Computed values

Calculations on CoIn2 [C2/c, no. 15] with PBEsol yield an atomic volume of 17.6 Å3/atom. Experiment gives CoIn2 (Fddd) a volume of 18.46 Å³/atom (diffraction).